Formula & Symmetry & System & experiment & Method & Remark & E$_{vac}$ − E$_{CBM}$ [eV] \\
\hline
PbCdTe$_{2}$ & R-3m & (11-20) face, 8.7 Å film & - & LDA & - & 4.48 \\
SnSSe & P6$_{3}$mc & two-dimensional (2D) nanosheet, 4 layers & - & PBE+D3(BJ) & doubtful & 5.88 \\
HfTiS$_{6}$ & Pm & two-dimensional (2D) nanosheet, 2 layers & - & LDA & doubtful & 5.78 \\
CdZnSe$_{2}$ & P3m1 & (11-20) face, 6.2 Å film & - & r2SCAN+D3(BJ)-ATM & - & 3.73 \\
In$_{2}$Ga$_{4}$SeS$_{5}$ & - & neutral vacancy on the S sublattice ($\mathrm{V_{S}}$) (site 1 of 5) in a sheet, 36-atom cell & - & PBE+D3 & doubtful & 4.52 \\
GeSi$_{2}$N$_{4}$ & P2$_{1}$/m & (0 1 0) face, 7.4 Å film & - & HSE06@PBE & - & 4.37 \\
calcium molybdenum oxide & - & (001)-oriented slab, about 8 Å thick & - & LDA & - & 4.46 \\
BN & - & sheet & - & PBE & - & 1.19 \\
corundum-type indium sesquioxide & R-3c & (0001) face, 9.7 Å film & In2O3 (Ia-3): electron affinity = 4.3 eV & HSE06@PBE & - & 4.68 \\
wurtzite CuCl & P63mc & (11-20) surface, 9.3 Å film & - & HSE06 & - & 3.42 \\
alumotantite (aluminium tantalate) & - & (0 1 0) face, 11.3 Å film & - & PBEsol & - & 3.76 \\
InGaSSe & R3m & two-dimensional (2D) nanosheet, 1 layer & - & PBE+D3 & - & 4.44 \\
SnGe2O6 & C2/c & (001) surface, 10.6 Å film & - & PBE & - & 5.96 \\
zinc-blende SiGe & F-43m & (110) surface, 9.8 Å film, hydrogen-capped & - & revTPSS & - & 3.55 \\
strontium difluoride & - & (111)-oriented slab, about 10 Å thick & - & revPBE+D3(BJ) & - & 1.02 \\
Ba$_{2}$OS & R-3m & (11-20) face, 6.2 Å film & - & HSEsol & - & 1.74 \\
Cs2SnBr2I4 & Imm2 & (110) surface, 6.9 Å film & - & HSE06@PBE & - & 4.77 \\
Zn$_{3}$S$_{2}$Se & Cc & (0 1 0) face, 5.7 Å film & - & LDA & - & 3.96 \\
indium monoiodide & Cmcm & (0 1 0) face, 12.5 Å film & - & PBE0@PBE & - & 2.69 \\
Na$_{4}$SSe & P4/mmm & (1 0 1) face, 3.8 Å film & - & PBEsol & - & 1.77 \\
In$_{4}$GaP$_{3}$As$_{2}$ & R3m & (11-20) face, 6.2 Å film & - & PBEsol & - & 4.67 \\
TlAlPAs & Pm & (0 1 0) face, 14.6 Å film & - & PBE & - & 4.36 \\
germanium(II) sulfide & R3m & (11-20) face, 15.0 Å film & GeS (Pnma): electron affinity = 4.11 eV (photoemission ionisation energy minus band gap) & r²SCAN & - & 4.01 \\
lanthanum yttriate & P3m1 & (11-20) face, 5.7 Å film & - & HSE06@PBE & - & 1.14 \\